Calculated properties

| formula | symmetry | case | functional | remark | result | experimental value |
|---|---|---|---|---|---|---|
| 27R-silicon carbide | - | -3% strain applied along the [1-100] axis | MEAM (force field) | - | volume 10.2 Å3/atom | unstrained SiC (27-layer polytype, R3m): volume = 10.34 Å³/atom (diffraction) |
| Sr2Bi2O7 | Imma | -1% biaxial strain in the (010) plane | HSE06 | without LO-TO splitting | maximum zone-center phonon frequency (no LO-TO splitting) 728 1/cm | - |
| Mg2GeSe4 | Fd-3m | at 4.5 GPa | TM | - | calculated bandgap 0.00 eV | Mg2GeSe4 (orthorhombic, Pnma) at ambient pressure: band gap = 2.02 eV (single crystal) |
| LuZrF₆ | Fm-3m | - | SevenNet-0 (machine-learned potential) | - | wavenumber of the lowest-lying optical phonon at the Brillouin zone centre (negative if imaginary) 28.71 1/cm | - |
| K₂NaIrH₆ | Fm-3m | (110) plane strained biaxially by +0.8% | r²SCAN | without LO-TO splitting | maximum zone-center phonon frequency (no LO-TO splitting) 2030 1/cm | - |
| PbGe3 | I-42d | - | HSE06 | - | electronic density of states near the Fermi level (within about 0.2 eV) 0.023 states/eV per atom; isotropic shear modulus μ (Hill approximation) 37.87 GPa; Young's modulus (Voigt–Reuss–Hill average) 92.30 GPa; C11 91.57 GPa; C12 35.41 GPa; C13 37.02 GPa | - |
| MgInBr₂Cl | P4/mmm | under uniaxial strain of +3% in the [110] direction, other dimensions fixed | LAK | - | E_strain 3.651 meV per atom; uniaxial stress (tension positive) 1.450 GPa | - |
| Ag₂ZnSiS₄ | I-4 | +0.8% strain applied along the [110] axis | r2SCAN+D3(BJ)-ATM | - | calculated minimum direct band gap 2.321 eV | unstrained Ag2ZnSiS4 (Pc): optical gap = 3.28 eV (at an unstated temperature, by diffuse reflectance spectroscopy) |
| Na₂AgTlCl₆ | R3 | - | PBEsol | - | E_f -1.14 eV atom⁻¹ | - |
| Cs₃LaY₂S₆ | Cm | - | PET-OMat-S (machine-learned potential) | - | isotropic shear modulus μ (Hill approximation) 20.34 GPa; Young's modulus (Voigt–Reuss–Hill average) 51.81 GPa; Voigt-Reuss-Hill Poisson ratio ν_VRH 0.274; speed of sound (longitudinal, polycrystalline) 3.992 km/s; transverse wave speed cT in a polycrystalline solid 2.229 km/s; Debye temperature from elastic wave velocities 236.0 K | - |
| Na₃HgF₆ | R3 | external pressure of 16 GPa | HSE12s | doubtful: a missing or small moment may come from starting with too little spin, or none | calculated bandgap 0.00 eV | - |
| Cs₂MgI₂Cl₂ | I4/mmm | - | PBEsol | doubtful | reciprocal of the direction-averaged inverse hole effective mass 0.957 mₑ | - |
| YCoSn₂ | Cmcm | - | PBEsol | - | volume 20.0 Å3/atom | - |
| CsK₂RbAu₂P₂ | Pm | (001) plane strained biaxially by -1% | r²SCAN | - | volume 30.7 Å3/atom | - |
| Ba₂LaRuO₆ | P-1 | +1% (100) biaxial strain, out-of-plane dimension fixed | rev-vdW-DF2 | not the ground state | largest local spin magnetic moment μ_spin 1.949 Bohr magnetons | unstrained Ba2LaRuO6 (P-1): ordered moment = 1.96 μB (powder, for Ru, neutron diffraction) |
| Nb₄WMo₃ | P4/mmm | - | PET-MAD-S 1.6 (machine-learned potential) | - | C44 50.51 GPa; Voigt-Reuss-Hill Poisson ratio ν_VRH 0.324; speed of sound (longitudinal, polycrystalline) 4.742 km/s; transverse wave speed cT in a polycrystalline solid 2.421 km/s; Debye temperature from elastic wave velocities 314.6 K | - |